triclinic C$_{30}$H$_{15}$IN$_9$ (P1) | rVV10 | V/N 11.8 Å³ per atom; vs measured: volume 12.37 Å³/atom (298 K, diffraction)
orthorhombic Nb$_3$VO$_8$ (Pmmm) | MACE-MPA-0 (machine-learned potential) | V/N 12.0 Å³ per atom
barium nickelate (Pm3̄m) | AM05+U (remark: doubtful) | V/N 12.0 Å³ per atom; vs measured: BaNiO3 (P63mc): volume 13.20 Å³/atom (diffraction)
monoclinic ordered Cd$_{0.75}$Hg$_{0.25}$Te (Pc) | Stillinger-Weber (force field) | V/N 33.9 Å³ per atom
hexagonal YZnAl (P6$_3$/mmc) | DFT (r2SCAN) | V/N 20.6 Å³ per atom
monoclinic Pd$_2$Ni$_3$In$_2$ (C2/m) | DFT (r2SCAN) | V/N 14.4 Å³ per atom
trigonal ZrPt$_4$S$_7$Se$_3$ (P3m1) | r2SCAN+rVV10 | V/N 20.1 Å³ per atom
trigonal ordered Mg$_{0.5}$Zn$_{0.5}$Se (P3m1) | PBEsol+D3 | V/N 23.7 Å³ per atom